Simulation summary

When Hg2CdTe3 (P-3m1) is calculated with LAK, the volume is 31.0 Å³ per atom. When Y4Au3Sb (I4/mmm) (on the lattice of Ca4Au3Sb) is calculated with PET-MAD-S 1.6 (machine-learned potential), the elastic constant C44 is 12.98 GPa, the Poisson's ratio (Hill average) is 0.377, the longitudinal speed of sound in a polycrystal is 3.301 km/s, the transverse speed of sound in a polycrystal is 1.466 km/s and the elastic Debye temperature is 168.7 K. We ran vdW-DF3-opt1 on SnPtS3Te (P3m1) (uniaxial [11-20] strain of -1.6%) and found that its density of states within about 0.2 eV of the Fermi level is 0.280 states/eV per atom. We ran GGA-PBEsol on Na3Ag3Sb2 (R-3m) and found that its median energy of the optical transitions is 1.794 eV. We ran MACE-MPA-0 (machine-learned potential) on Zr8Ru3Zn (P4/mmm) and found that its elastic constant C44 is 52.76 GPa, its Poisson's ratio (Hill average) is 0.347, its longitudinal speed of sound in a polycrystal is 5.155 km/s, its transverse speed of sound in a polycrystal is 2.498 km/s and its elastic Debye temperature is 310.3 K. When TiIrSi (Pnma) (uniaxial [001] strain of +0.5%) is calculated with GGA-PBEsol, the density of states within about 0.4 eV of the Fermi level is 0.645 states/eV per atom, the energy relative to the unstrained cell is 0.330 meV/atom and the uniaxial stress, positive in tension is 1.530 GPa. When PbHfSe3 (Amm2) is calculated with HSE, the calculated band gap is 0.62 eV. When Fe-langasite Sr3Fe3Si2SbO14 (moments aligned in the same direction) is calculated with GGA-PBEsol, the largest spin moment on one atom is 3.567 μB. Experimentally, Sr3Fe3Si2SbO14 (P321) has an ordered moment of 4.31 μB (for Fe, 1.8 K, neutron powder diffraction). When Ba3LaAu4 (P4/mmm) is calculated with OFR2, the calculated band gap is 0.00 eV. When IrNi5 (C2/m) (uniaxial [001] strain of +1.6%) is calculated with GGA-PBEsol, the longest distance from Ir to its first shell of neighbours is 2.543 Å and the mean transverse strain is -0.488 %. When MgCoAu2B (P4/mmm) is calculated with PET-OMat-S (machine-learned potential), the shear modulus (Hill average) is 31.56 GPa, the Young's modulus (Hill average) is 87.61 GPa, the elastic constant C11 is 246.0 GPa, the elastic constant C12 is 93.53 GPa, the elastic constant C13 is 65.69 GPa and the elastic constant C33 is 233.0 GPa. When ZrTa4Mo (Amm2) ((010) in-plane biaxial strain of +1.5%) is calculated with r²SCAN, the density of states within about 0.2 eV of the Fermi level is 1.266 states/eV per atom, the energy relative to the unstrained cell is 5.290 meV/atom and the mean in-plane stress, positive in tension is 2.923 GPa.